{"compound": "Cu3Pb3Se5Te", "space_group": "#156", "method": "SevenNet-l3i5 (machine-learned potential)", "formation energy [eV/atom]": -0.21}
{"compound": "Pb2Mg5S4Se3", "space_group": "#160", "method": "MS1", "remark": "doubtful: it includes the strain energy of another functional's geometry", "formation energy [eV/atom]": -1.11}
{"compound": "ScPS2Se2", "space_group": "#1", "method": "evGW0@r²SCAN", "computed smallest direct gap [eV]": 2.419}
{"compound": "HfTi3O8", "space_group": "Immm", "system": "+1.6% uniaxial strain along [100]", "method": "GFN1-xTB (tight binding)", "remark": "doubtful", "electron effective mass [m_e]": 1.35}
{"compound": "Nb3GaC2", "space_group": "#194", "method": "PBEsol", "volume [Å³/atom]": 13.1}
{"compound": "Fe5NiSi2", "space_group": "#115", "method": "PBEsol", "density [g/cm³]": 7.660, "mean distance to the nearest neighbour [Å]": 2.388, "lattice constant a [Å]": 3.919, "lattice constant c [Å]": 5.563, "mean distance from the Ni site to its 8 nearest neighbours [Å]": 2.413}
{"compound": "ZrIr2Au", "space_group": "#123", "method": "PET-OMAD-S (machine-learned potential)", "shear modulus (Hill average) [GPa]": 126.3, "Young's modulus (Hill average) [GPa]": 322.2, "elastic constant C11 [GPa]": 378.1, "elastic constant C12 [GPa]": 165.9, "elastic constant C13 [GPa]": 173.7, "elastic constant C33 [GPa]": 374.7}
{"compound": "BaCaMn4As4", "space_group": "Pm", "method": "PBEsol", "shortest distance from Ca to its first shell of neighbours [Å]": 3.016, "longest distance from Ca to its first shell of neighbours [Å]": 3.218}
{"compound": "Ba4CuAgSb2O8", "space_group": "#139", "method": "r2SCAN", "density [g/cm³]": 6.084, "mean distance to the nearest neighbour [Å]": 2.170, "lattice constant a [Å]": 5.566, "lattice constant c [Å]": 19.24, "mean distance from the Sb site to its 2 nearest neighbours [Å]": 2.054}
{"compound": "Sc5Ag4Li", "space_group": "P4/mmm", "method": "HSE06", "computed band gap [eV]": 0.00}
{"compound": "LiAg2NiO3", "space_group": "P1", "method": "PBE+U", "magnetic moment [μB/atom]": 0.14}
{"compound": "Ca6SO2I6", "space_group": "P-31m", "method": "vdW-DF-cx", "formation energy [eV/atom]": -2.39}
{"compound": "AuPF6", "space_group": "#225", "method": "SevenNet-0 (machine-learned potential)", "formation energy [eV/atom]": -1.90}
{"compound": "LaSH", "space_group": "P-6m2", "method": "PBEsol", "elastic constant C13 [GPa]": 36.61, "elastic constant C33 [GPa]": 168.3, "elastic constant C44 [GPa]": 47.57, "Poisson's ratio (Hill average)": 0.239, "longitudinal speed of sound in a polycrystal [km/s]": 5.427, "transverse speed of sound in a polycrystal [km/s]": 3.176}
{"compound": "Hf7W6O30", "space_group": "#143", "method": "r²SCAN+rVV10", "formation energy [eV/atom]": -2.92}
{"compound": "Na2CaHfTe4", "space_group": "#10", "system": "+1% biaxial strain parallel to (010)", "method": "HSE06", "computed smallest direct gap [eV]": 0.859, "energy relative to the unstrained cell [meV/atom]": 1.161, "mean in-plane stress, positive in tension [GPa]": 0.598}
{"compound": "nickel titanate", "space_group": "#146", "method": "SevenNet-0 (machine-learned potential)", "shear modulus (Hill average) [GPa]": 57.20, "Young's modulus (Hill average) [GPa]": 150.2, "energy relative to the R32 order with 88% unlike pairs [meV/atom]": 19.30, "Poisson's ratio (Hill average)": 0.313, "longitudinal speed of sound in a polycrystal [km/s]": 6.545, "transverse speed of sound in a polycrystal [km/s]": 3.415}
{"compound": "HfTa2TiO8", "space_group": "#10", "system": "at 7.5 GPa", "method": "r2SCAN", "volume [Å³/atom]": 11.4}
{"compound": "sodium hexafluorotitanate", "space_group": "#162", "method": "PET-MAD-S 1.6+D3(BJ) (machine-learned potential)", "volume [Å³/atom]": 12.5, "experiment": "Na2TiF6 (P-3m1): volume 13.93 Å³/atom (diffraction)"}
{"compound": "MnP-type NiSi", "space_group": "Pnma", "system": "+3.6% shear strain between [001] and [100]", "method": "HSE06", "density of states within about 0.2 eV of the Fermi level [states/eV per atom]": 0.184}
{"compound": "RbHg2InTe4", "space_group": "#23", "method": "LDA", "electron effective mass [m_e]": 0.22}
{"compound": "Ag2GeS3", "space_group": "Cmc21", "system": "+2.4% biaxial strain in the (100) plane", "method": "SevenNet-l3i5 (machine-learned potential)", "volume [Å³/atom]": 23.2, "experiment": "unstrained Ag2GeS3 (Cmc21): volume 22.06 Å³/atom (diffraction)"}
{"compound": "Nd2FeNiO6", "space_group": "#123", "method": "PBEsol", "density [g/cm³]": 7.790, "mean distance to the nearest neighbour [Å]": 2.022, "lattice constant a [Å]": 3.774, "lattice constant c [Å]": 7.469, "mean distance from the Ni site to its 6 nearest neighbours [Å]": 1.881}
{"compound": "LiZrPdTl", "space_group": "P-43m", "method": "MACE-MPA-0 (machine-learned potential)", "lowest optical phonon at the zone centre (negative if imaginary) [cm⁻¹]": 39.20}
{"compound": "La6GdSe8", "space_group": "#225", "system": "biaxially strained by -3.6% in the (001) plane, cell otherwise fixed", "method": "PBEsol", "magnetic moment [μB/atom]": 0.46}
{"compound": "Zr5Al2Ge3", "space_group": "R-3m", "method": "PET-OMat-S (machine-learned potential)", "elastic constant C44 [GPa]": 68.32, "Poisson's ratio (Hill average)": 0.355, "longitudinal speed of sound in a polycrystal [km/s]": 4.792, "transverse speed of sound in a polycrystal [km/s]": 2.270, "elastic Debye temperature [K]": 273.7}
{"compound": "Ti2CN", "space_group": "#164", "system": "P-3m1 ordering, 100% unlike pairs", "method": "r2SCAN", "computed band gap [eV]": 0.00}
{"compound": "hcp nickel", "method": "PBEsol+SOC", "density of states within about 0.2 eV of the Fermi level [states/eV per atom]": 1.996, "largest spin moment on one atom [μB]": 0.627, "largest orbital moment on one atom, in size [μB]": 0.047, "experiment": "Ni (fcc, Fm-3m): ordered moment 0.6 μB (for Ni, 0 K, neutron diffraction)"}
{"compound": "Ca2Co3P", "space_group": "#166", "method": "LDA", "magnetic moment [μB/atom]": 0.12}
{"compound": "paramontroseite VO2", "space_group": "Pnma", "system": "+2% uniaxial strain along [001]", "method": "PET-OMat-S (machine-learned potential)", "remark": "doubtful: it relaxed to a cell whose proportions differ from the given one's by over 8%", "volume [Å³/atom]": 11.5, "experiment": "unstrained VO2 (Pnma): volume 11.21 Å³/atom (diffraction)"}
{"compound": "HfTiBr6", "space_group": "#162", "system": "+3% biaxial strain parallel to (11-20)", "method": "rev-vdW-DF2", "volume [Å³/atom]": 30.4}
{"compound": "Cr2CdC", "space_group": "Cm", "system": "spins up-up-down", "method": "r2SCAN", "density of states within about 0.4 eV of the Fermi level [states/eV per atom]": 0.530, "spin polarisation near the Fermi level [%]": -21.85}